According to PET-OMAD-S (machine-learned potential), LiI (Pm-3m) has a ΔH_f of -1.07 eV atom⁻¹. In experiments on LiI (Fm-3m), the formation enthalpy is -64.8 kcal/mol, or -1.41 eV/atom (single crystal, 298 K). According to LDA, Heusler AlRu2Nb (at 9 GPa) has a V/N of 13.6 A^3/atom. When AlRu2Nb (Fm-3m) at ambient pressure is measured, the volume is 14.43 Å³/atom (diffraction).